Computed values

ZrCl4 (space group P2/c); SevenNet-0+D3(BJ) (machine-learned potential); V/N 26.9 Å³ per atom; vs experimental value: volume 27.82 Å³/atom (diffraction)